HSE06 hybrid DFT predicts that manganese monoselenide [P6_3/mmc] (FM configuration) has a computed band gap of 0.00 eV. As measured, MnSe (NaCl type, Fm-3m) has a band gap of 2.5 eV.
LDA+SOC predicts that USbBi [P4/nmm] (+2.4% biaxial strain in the (001) plane) has a computed band gap of 0.00 eV.
PBEsol+D3(BJ) gives ordered Rb0.5Na2.5As [Immm] (ε_biax = +0.5% in the (010) plane) a computed band gap of 0.00 eV.
PBEsol+DMFT predicts that NbRh2Zn [I4/mmm] (shear strain of +5.4% between the [001] and [110] directions) has a computed band gap of 0.00 eV.
GGA-PBEsol gives Y6WO12 [R-3] (at 8 GPa) a computed band gap of 2.94 eV.
SG4 gives InWN3 [Pmc2_1] (using the YWN3 cell parameters) a computed band gap of 0.66 eV.
optB88-vdW gives InGaSe3 [P63/mmc] (on the lattice of InGaS3) a computed band gap of 0.00 eV.
HSE06 hybrid DFT predicts that Mg2AsN3 [Cmc2_1] (shear strain of +3.38% between the [100] and [001] directions) has a computed band gap of 4.14 eV.
rVV10 predicts that AsSCl [P-1] (on the lattice of AsSBr) has a computed band gap of 1.65 eV.
HSE06 hybrid DFT predicts that Sc5SbBi4 [I4/m] has a computed band gap of 0.00 eV.
HSE06+D3 predicts that beta-GaSe [P63/mmc] has a computed band gap of 1.92 eV. When it is measured, the band gap is 2.0 eV.
HSE06 hybrid DFT gives anticotunnite dilithium oxide (at p = 4 GPa) a computed band gap of 8.03 eV. Measurements on Li2O (Fm-3m) at ambient pressure find a band gap of 8.0 eV.
rVV10 predicts that Nb2Sn3S10 [C2/m] (shear strain of +4.5% between the [010] and [100] directions) (remark: doubtful: the cells may differ in a second way, such as a distortion that only some of them made, so their differences needn't come from the stated change) has a computed band gap of 0.62 eV.
GGA-PBEsol gives stannite Cu2HgGeS4 [I-42m] (ε_biax = -3% in the (110) plane) a computed band gap of 0.00 eV. Measurements on unstrained Cu2HgGeS4 (high-temperature orthorhombic, Pmn21) find a band gap of 1.6 eV.
HSEsol predicts that Zr2MnS4 [Fd-3m] (spin-paired calculation) has a computed band gap of 0.00 eV.
r2SCAN meta-GGA gives Be2AsN3 [Cmc21] a computed band gap of 4.18 eV.
mBEEF predicts that RuPtAl2 [Fmm2] has a computed band gap of 0.00 eV.
HSE12 gives orthorhombic copper zinc silicon selenide a computed band gap of 2.08 eV. When Cu2ZnSiSe4 (Pmn21) is measured, the band gap is 2.2 eV (wurtz-stannite, indirect, E parallel to c, extrapolated to 0 K).
PBEsol+DMFT gives Cr3W3Ge2 [R32] a computed band gap of 0.00 eV.
LAK predicts that HfTa4W5 [P4/mmm] has a computed band gap of 0.00 eV.
r²SCANh predicts that MgZnHg4Te6 [Cm] has a computed band gap of 0.81 eV.
SG4 gives NiCu4Al2 [R-3m] (+2.4% uniaxial strain along [11-20]) a computed band gap of 0.00 eV.
HSE06 hybrid DFT gives HfZrSnO6 [P3m1] a computed band gap of 4.17 eV.
r2SCAN meta-GGA predicts that AgCu2In5 [Cm] (ε_biax = -1.6% in the (001) plane) has a computed band gap of 0.00 eV.